1. AlRh3Gd2 (R-3m, #166): PBEsol+SOC net moment 2.33 μB/atom
2. Ir6CrV (P4/mmm, #123): HSE net moment 0.21 μB/atom
3. Fe3Ge (Fm-3m, #225), +2% biaxial strain in (110), no Poisson relaxation: r²SCAN net moment 1.75 μB/atom; vs measured: unstrained Fe3Ge (Fm-3m): saturation moment per atom 1.323 μB (saturation magnetisation)
4. TiBrI2 (Ama2, #40), uniaxially strained by +3% along [010], zero transverse strain: M06-SX net moment 0.25 μB/atom